Simulation summary

## ordered GaP0.8Sb0.2 (R3m), at 3 GPa
DFT-HSE06 results
calculated smallest direct gap: 0.694 eV

## Ba2Sr2Ca4Si3Ge (I4mm)
BLYP results
remark: doubtful: it includes the strain energy of another functional's geometry
energy of formation: -0.5 eV per atom

## AuZn2AlTe4 (I-42m)
mTASK results
calculated band gap: 2.0 eV

## K2MnH5 (P4/mmm)
WC results
remark: not the ground state
density of states within about 0.4 eV of the Fermi level: 0.454 states/eV per atom
largest spin moment on one atom: 2.480 μB

## Cs2CoS2F (P-3m1)
PBEsol+DMFT results
largest lasting moment of a d shell in the paramagnet: 0.035 μB
largest instantaneous moment of a d shell: 1.320 μB

## HfSnPtSe5S (P1)
rVV10 results
hole mass (harmonic mean over directions): 0.402 m_e
shear modulus (Hill average): 13.42 GPa
Young's modulus (Hill average): 35.39 GPa
highest zone-centre vibration of the computed cell: 321.6 cm⁻¹
Poisson's ratio (Hill average): 0.319

## MgLaAgP2 (P3m1), on the lattice of MgLaAuP2
PET-OMAD-S (machine-learned potential) results
remark: without LO-TO splitting
top optical phonon: 312 cm⁻¹

## HfPt2Zn (P4/mmm)
PET-MAD-S 1.6 (machine-learned potential) results
lowest optical phonon at the zone centre (negative if imaginary): 48.90 cm⁻¹

## InBiSe2 (R3m)
DFT-HSE06 results
calculated smallest direct gap: 0.814 eV

## Rb2CdGeSe4 (I-42m)
PET-OMat-S (machine-learned potential) results
bulk modulus: 18 GPa

## Cd2Pb2ZnSe5 (R3m)
revTPSS results
remark: doubtful: it includes the strain energy of another functional's geometry
energy of formation: -0.4 eV per atom

## Mg3BeC8 (Immm)
rVV10 results
energy of formation: 0.4 eV per atom

## Al2B3N5 (I-4m2), at 2.5 GPa
DFT-HSE06 results
calculated smallest direct gap: 4.660 eV

## Y2LiSb4 (P-4m2)
DFT-r2SCAN results
density of states within about 0.2 eV of the Fermi level: 0.338 states/eV per atom

## ordered PbSe0.5Te0.5 (Pmm2), +1.6% uniaxial strain along [010]
HISS results
calculated smallest direct gap: 0.912 eV
energy relative to the unstrained cell: 2.749 meV/atom
uniaxial stress, positive in tension: 1.656 GPa
expt.: unstrained PbSe0.5Te0.5 (alloy, Fm-3m): band gap 0.3 eV (300 K, optical gap)

## NaGaSe2 (I-42d)
r2SCAN+D3(BJ) results
volume: 26 Å³ per atom